* hafnium titanium tantalum silicide (HfTi2TaSi8) (#6), Hf_Ti⁰ center (site 2 of 2), 24-atom cell: r2SCAN meta-GGA density of states within about 0.4 eV of the Fermi level 0.327 states/eV per atom
* Hf2TiCN2 (#44), (010) surface plane, 4.5 Å film: DFT (PBE) density of states within about 0.2 eV of the Fermi level 0.473 states/eV per atom
* cobalt nickel silicide (Co2NiSi6) (#139), (100) surface plane, 7.5 Å film: r2SCAN meta-GGA density of states within about 0.2 eV of the Fermi level 0.527 states/eV per atom
* tantalum tin selenide (TaSn3Se8) (#12), freestanding sheet, 2 layers: rev-vdW-DF2 (remark: doubtful) density of states within about 0.2 eV of the Fermi level 0.249 states/eV per atom
* CrSiTe3, Fe_Cr center in a sheet, 1 in 6: DFT (PBEsol) (remark: doubtful) substitution energy 0.65 eV
* hexagonal MoTe2, freestanding sheet, 1 layer: HSE06@PBE calculated smallest direct gap 1.640 eV [experiment: MoTe2 (P63/mmc): smallest direct gap 1.06 eV (roughly, as the A exciton's energy, at an unstated temperature, by spectroscopic ellipsometry, on exfoliated multilayer flakes)]
* GaTeCl (#58), freestanding sheet, 1 layer: SCAN (remark: doubtful: it includes the strain energy of another functional's geometry) energy of formation -0.79 eV per atom
* manganese bismuth indium telluride (MnBiInTe4) (#160): PBE+D3(BJ) density of states within about 0.2 eV of the Fermi level 0.406 states/eV per atom, spin polarisation near the Fermi level 10.87 %, largest spin moment on one atom 4.037 μB
* indium copper oxide (InCu3O2) (#166), Zn_Cu center, 1 in 12: DFT (PBE) density of states within about 0.4 eV of the Fermi level 0.174 states/eV per atom
* MoSeTe (#186), freestanding sheet, 2 layers: DFT-LDA hole mass (harmonic mean over directions) 1.179 m_e
* LaB6 (Pm-3m), Sr substituting for La, 1 in 4: PET-MAD-S 1.6 (machine-learned potential) substitution energy 0.22 eV
* Ge: GFN1-xTB (tight binding) density of states within about 0.4 eV of the Fermi level 0.062 states/eV per atom, shear modulus (Hill average) 32.85 GPa, Young's modulus (Hill average) 85.13 GPa, elastic constant C11 104.0 GPa, elastic constant C12 52.20 GPa, elastic constant C44 38.52 GPa [experiment: shear modulus 55.7 GPa (isotropic average), Young's modulus 131.9 GPa (298 K), C11 128.5 GPa (single crystal, 298 K, adiabatic), C12 47.9 GPa (single crystal, 293 K, ultrasonic), C44 66.8 GPa (diamond cubic, single crystal, 298 K, n-type, 45 ohm cm)]
* alpha-MnTe (P63/mmc): HSEsol largest spin moment on one atom 4.451 μB [experiment: ordered moment 4.62 μB (single crystal, for Mn, 2 K, single-crystal neutron diffraction)]
* PbTiCl3I3 (#143), freestanding sheet, 2 layers: PBE+D3(BJ) (remark: doubtful) electron affinity 5.21 eV
* SnGeSeTe (#160), S_Te center, 1 in 7: DFT (PBEsol) calculated widest gap near the Fermi level 0.304 eV, calculated gap between filled and empty levels 0.304 eV
* β-Ga2O3, (100) surface plane, 17.9 Å film: PBE0@PBE ionization potential 8.78 eV
* wurtzite CdTe: HSE06 hybrid DFT calculated band gap 1.44 eV [experiment: CdTe (P63mc): band gap 1.47 eV (film, UV-Vis absorption)]
* InAlAsSb (#160), Al_In⁰ center, 28-atom cell: HSE06 hybrid DFT calculated widest gap near the Fermi level 0.886 eV, calculated gap between filled and empty levels 0.886 eV
* anatase-type ZrO2, La_Zr center, 1 in 18: MACE-MPA-0 (machine-learned potential) substitution energy 1.28 eV
* aluminum gallium oxide (AlGa3O6) (#146): PBE+D3(BJ) (remark: doubtful: it includes the strain energy of another functional's geometry) energy of formation -2.17 eV per atom
* Hf3CN2 (#164): DFT (PBE) density of states within about 0.4 eV of the Fermi level 0.265 states/eV per atom
* Ba2SiGe3 (#44): DFT (PBEsol) energy of formation -0.51 eV per atom
* monoclinic NaOH (P21/m), (010) surface, 8.4 Å film: PBE+D3(BJ) (remark: doubtful: it includes the strain energy of another functional's geometry) surface energy 0.60 J/m²
* titanium ruthenium oxide (TiRu3O8) (#65), Cl_O center (site 3 of 3), 1 in 16: DFT (PBEsol) density of states within about 0.4 eV of the Fermi level 0.600 states/eV per atom